Compound; Symmetry; System; Functional; Remark; Result; measured
CoCu₂Ti intermetallic; No. 99; (110) surface plane, t_film = 8.6 Å; r2SCAN meta-GGA; -; WF 4.61 eV; -
BaSe (barium selenide); No. 139; point defect Vac_Se⁰, 32-atom supercell at -0.75% (001) epitaxial strain; DFT-LDA; doubtful: a missing or small moment may come from starting with too little spin, or none; "net magnetic moment of the simulation cell (spin only) 0.000 μ_B; highest spin moment of any atom 0.000 μ_B"; -
ordered ZnTe₀.₇₅Se₀.₂₅; No. 38; -; DFT (PBEsol); -; m_e* 0.09 mₑ; -
wurtzite InN; P63mc; (10-10) surface, 9.2 Å film; DFT (PBE); doubtful: it includes the strain energy of another functional's geometry; surface energy γ 1.27 J m-2; -
ordered Sn₀.₂₅Ge₀.₇₅(112̄0) slab; No. 160; d_slab = 6.3 Å, hydrogen termination; DFT (PBE); -; ionization energy 4.60 eV; -
InGaSSe; No. 160; two-dimensional (2D) nanosheet, thickness 1 layer; r2SCAN+rVV10; doubtful; E_vac − E_CBM 4.32 eV; -
Ga₃Al₂As₄Sb(010) slab; No. 44; t_film = 4.1 Å; r2SCAN meta-GGA; doubtful: it includes the strain energy of another functional's geometry; surface energy γ 0.57 J m-2; -
Bi2InSbTe3Se3; -; neutral Sb-on-Bi antisite (next to 4 Se and 2 Te) in a sheet, 20-atom cell; r2SCAN+D3(BJ); -; E_vac − E_CBM 4.75 eV; -
Cr₂VAs₂I₂(001) slab; No. 12; t_film = 12.2 Å; SevenNet-l3i5 (machine-learned potential); -; surface energy γ 0.13 J m-2; -
LiCuS (lithium copper sulfide); No. 131; -; r2SCAN meta-GGA; -; "C13 52.07 GPa; C33 114.9 GPa; C44 44.88 GPa"; -
demicheleite-(Cl) (BiSCl); -; point defect P_S, doped with 25% phosphorus; DFT-LDA; -; "theoretical widest gap in the density of states around E_F 1.121 eV; theoretical E_LUMO − E_HOMO 0.000 eV"; undoped BiSCl (Pnma): band gap 1.9 eV (powder)
RuVO₄ (ruthenium vanadium oxide); No. 14; (010) surface plane, t_film = 4.8 Å; DFT (PBEsol); -; "mean nearest-neighbour distance 1.801 Å; separation of the film's two opposite outermost atomic planes 3.818 Å; min. internuclear distance 1.702 Å"; -
Cu₇Zn intermetallic; No. 10; -; DFT (PBEsol); -; D(E) averaged from about 0.4 eV below to about 0.4 eV above E_F 0.308 states/eV per atom; -
Si₃CSn₂; No. 156; point defect Siᵢ⁰, 24-atom supercell; DFT-LDA; -; D(E) averaged from about 0.4 eV below to about 0.4 eV above E_F 0.241 states/eV per atom; -
beta-brass (CuZn); Pm-3m; (110) surface, 12.3 Å film; DFT (PBEsol); -; D(E) averaged from about 0.2 eV below to about 0.2 eV above E_F 0.292 states/eV per atom; -
ordered Ge₀.₂₅Si₀.₇₅O₂; No. 71; -; HSE06 hybrid DFT; -; "theoretical widest gap in the density of states around E_F 6.071 eV; theoretical E_LUMO − E_HOMO 6.071 eV"; -
InGaNAs; R3m; (11-20) surface, 5.6 Å film; DFT (PBE); -; surface energy γ 0.14 J m-2; -
AlBAs₂; No. 160; -; PBE0@PBE; -; theoretical direct band gap 1.980 eV; -
Hg₃Al₂S₆ (mercury aluminum sulfide); No. 146; point defect Mg_Al (site 1 of 2), 1-in-6 replacement; PET-OMat-S (machine-learned potential); -; ΔE_sub 0.32 eV; -
Co₄NiSi₁₀ (cobalt nickel silicide); No. 12; point defect Niᵢ⁰, 45-atom supercell; DFT-LDA; -; D(E) averaged from about 0.4 eV below to about 0.4 eV above E_F 0.232 states/eV per atom; -
ordered Ge₂.₅Si₁.₅C; No. 8; -; DFT (PBE); -; formation energy 0.34 eV per atom; -
RhPtO4; P3m1; P substituting for O (site 2 of 4), 1 in 16; PBE+D3(BJ); -; D(E) averaged from about 0.4 eV below to about 0.4 eV above E_F 0.528 states/eV per atom; -
In4As3N; P-43m; -; DFT (PBE); -; formation energy -0.03 eV per atom; -
GaSe; P-6m2; -; HSE06@PBE; -; theoretical energy gap 1.50 eV; band gap 2.0 eV (300 K)